First-principles data

compound  symmetry  theory  bulk modulus [GPa]  lab value
HfZrN2  C2/m  PBE  252  -
MoSi2C3  P3m1  SevenNet-0 (machine-learned potential)  201  -
Li3PSe3S  Cm  LDA  34  -
BN  P-6m2  r2SCAN+rVV10  149  BN (zincblende, F-43m): bulk modulus 387 GPa (X-ray diffraction under pressure)
Ti2V2GeSi7  C2  SevenNet-0 (machine-learned potential)  159  -
WGeSi  I4mm  optB88-vdW  186  -
TiMoN2  P-6  PET-OMat-S (machine-learned potential)  284  -
KNaTaAsO6  F-43m  PBE  180  -
Co2Ni2HfZrSi4  C222  MACE-MPA-0 (machine-learned potential)  174  -
VTaNbC3  Imm2  PET-MAD-S 1.6 (machine-learned potential)  235  -
In4PAs2Sb  Pmm2  PBE  47  -
ordered FeSn0.5Si0.5  P-6m2  PET-OMat-S (machine-learned potential)  131  -